Simulation summary

Calculations on CoNiGeSi (P2_1, No. 4) (-2% biaxial strain in the (001) plane) with DFT-PBE yield a mean atomic volume of 11.8 Å^3/atom.

With DFT-PBEsol, we obtain for MgCdZn2O4 (Pm, No. 6) a hole effective mass m_h* harmonically averaged over directions of 0.508 mₑ.

Calculations on RbIn3C5 (Amm2, No. 38) with DFT-PBEsol yield a ΔH_f of 0.87 eV/atom.

With MACE-MPA-0 (machine-learned potential), we obtain for ScSn2TaO6 (Pmm2, No. 25) (remark: without LO-TO splitting) a maximum zone-center phonon frequency (no LO-TO splitting) of 739 1/cm.

With HSE06@PBE, we obtain for Hf2SnGeO8 (Immm) (at 7.5 GPa) a calculated lowest direct bandgap of 4.033 eV.

With DFT (r2SCAN), we obtain for NaVGe3O8 (P-1, No. 2) a largest atomic spin magnetic moment of 1.810 μB.

When C (P63/mmc) is measured, the volume is 5.56 Å³/atom (diffraction). Calculations on lonsdaleite (C) with DFT-PBE yield a mean atomic volume of 5.7 Å^3/atom.

Calculations on CsTi2P2 (I4/mmm) with MS2 (remark: doubtful: it includes the strain energy of another functional's geometry) yield a ΔH_f of -0.81 eV/atom.

Calculations on TiSi2O6 (C222) (P2 order with 67% unlike pairs) with DFT-PBE yield a calculated VBM–CBM gap of 4.11 eV.

With PBEsol+D3(BJ), we obtain for ordered CdSe0.5Te0.5 (R3m, No. 160) a calculated VBM–CBM gap of 0.19 eV.

With PET-OMAD-S (machine-learned potential), we obtain for SnSi3Ge4 (Amm2) (+1.2% biaxial strain in the (001) plane) a mean atomic volume of 23.2 Å^3/atom.

In the lab, unstrained InP (F-43m) shows a volume of 25.41 Å³/atom (diffraction). With DFT-PBE, we obtain for wurtzite InP (P63mc) (-0.8% uniaxial strain along [1-100]) a mean atomic volume of 26.5 Å^3/atom.